MgZn2Se3 in Imm2 by HSE06@PBE -> theoretical band gap 2.68 eV
(11-20)-oriented ZrTiC2 surface in R-3m, 8.0 Å thick film by DFT-PBE -> mean distance to the nearest neighbour 2.157 Å, distance between the film's outermost nuclei 6.342 Å, shortest distance between two atoms 2.050 Å
iron pyrite (FeS2), V_{Fe}^{0}, 24 atoms per supercell by MS2 -> theoretical widest gap near the Fermi level 0.858 eV, theoretical gap between filled and empty levels 0.020 eV
(11-20)-oriented 2H-CuScO2 surface, 8.0 Å thick film by DFT-PBE -> electron affinity 1.80 eV
RuB2 in Pmmn, (100) surface, 11.4 Å film by DFT-PBE -> density of states within about 0.2 eV of the Fermi level 0.263 states/eV per atom
γ-CuBr in F-43m, (110) surface, 6.1 Å film by DFT-PBE -> electron affinity 4.05 eV
Zr2InC MAX phase in P63/mmc by DFT-PBEsol -> lattice constant a 3.331 Å, lattice constant c 14.93 Å; vs lab value: a = 3.349 Å (powder, X-ray diffraction)
Ge7C in P-43m by PET-OMat-S (machine-learned potential) -> shear modulus (Hill average) 42.10 GPa, Young's modulus (Hill average) 105.2 GPa, highest zone-centre vibration of the computed cell 494.0 cm⁻¹, energy of mixing from C and Ge in the Fd-3m structure 293.9 meV/atom, Poisson's ratio (Hill average) 0.250, Vickers hardness (empirical estimate) 6.357 GPa
NbSnS2Se2 in P2/m by DFT-PBE -> density of states within about 0.4 eV of the Fermi level 0.383 states/eV per atom
(10-10)-oriented Sc2InN3 surface in P-3m1, 5.6 Å thick film by DFT-PBEsol -> work function 2.96 eV
(010)-oriented Zr3TiN2 surface in Amm2, 11.5 Å thick film by DFT-PBE -> surface energy 2.15 J/m²
ZrPtSe3Te in P3m1, neutral Se vacancy (site 2 of 3), 24-atom cell, from the pure elements by LAK (remark: doubtful: it includes the strain energy of another functional's geometry) -> formation energy 1.05 eV
TiAl2 in I41/amd, (001) surface, 12.0 Å film by DFT (LDA) -> work function 4.48 eV
(110)-oriented anatase IrO2 surface in I41/amd, 6.8 Å thick film by r2SCAN+D3(BJ) -> surface energy 2.02 J/m²
Sc2SeTe2 in R-3m, sheet, layer number N = 1 by PBE+D3(BJ) -> mean distance to the nearest neighbour 2.820 Å, height between the outermost atoms 6.675 Å, lattice constant a 3.949 Å
Y2Sc2AlIn3N8 in P2 by DFT (LDA) (remark: doubtful: it includes the strain energy of another functional's geometry) -> energy of mixing from Y2Sc3In3N8 and Y2Al3In3N8 in the Cmm2 structure 56.53 meV/atom
HfZrS2Se2 in P-3m1, Te_{S}, 1-in-8 replacement by PET-OMAD-S+D3(BJ) (machine-learned potential) -> substitution energy 1.44 eV
(010)-oriented SrCl2 surface in Pnnm, 6.6 Å thick film by DFT-PBE -> theoretical band gap 5.15 eV; vs lab value: bulk SrCl2 (Fm-3m): band gap = 7.5 eV
Zn4ZrSnSiGeN8 in P1 by DFT (r2SCAN) -> electron effective mass 0.27 electron masses
(11-20)-oriented Ti3NbN4 surface in R-3m, 4.5 Å thick film by PET-OMat-S (machine-learned potential) -> surface energy 2.53 J/m²
RuIr6 in C2/m by DFT-PBE -> density of states within about 0.2 eV of the Fermi level 0.890 states/eV per atom
(010)-oriented ZrTiSi2 surface in Pmc21, 15.4 Å thick film by BLYP -> density of states within about 0.2 eV of the Fermi level 0.625 states/eV per atom
(11-20)-oriented WC-type NbN surface in P-6m2, 7.4 Å thick film by RPBE -> theoretical band gap 0.00 eV; vs lab value: bulk NbN (δ, cubic, Fm-3m): band gap = 0 eV (a metal, no gap)
ZnSiO3 in C2/m, (100) surface, 17.6 Å film by PBEsol+D3(BJ) -> electron affinity 4.83 eV
Ti2PdZn in P4mm by PET-OMat-S (machine-learned potential) (remark: without LO-TO splitting) -> highest zone-center phonon 290 cm⁻¹
In2SeS in P-6m2, Te_{Se}, 1-in-8 replacement by PBE+D3(BJ) -> substitution energy 0.60 eV
Hf2N2S in P-3m1, C_{N}, 8.33% C substitution by DFT-PBE (remark: doubtful: the moment doesn't fit the electron count, so bands are partly filled on this k-mesh) -> net spin moment of the cell 0.504 μB, largest spin moment on one atom 0.111 μB
ScGaInAlO6 in Cm by MACE-MPA-0 (machine-learned potential) -> transverse speed of sound in a polycrystal 3.683 km/s, elastic Debye temperature 532.2 K
(10-10)-oriented Sn2PbS3 surface in P-3m1, 14.5 Å thick film by optB86b-vdW -> electron affinity 4.23 eV
zinc-blende GaN in F-43m, (110) surface, 8.1 Å film by DFT-PBE (remark: doubtful: it includes the strain energy of another functional's geometry) -> surface energy 1.89 J/m²
LaY2AlO6 in R3 by DFT-PBE -> theoretical widest gap near the Fermi level 4.092 eV, theoretical gap between filled and empty levels 4.092 eV
Na17CdSb6 in P-62m by DFT-PBE (remark: doubtful) -> largest spin moment on one atom 0.000 μB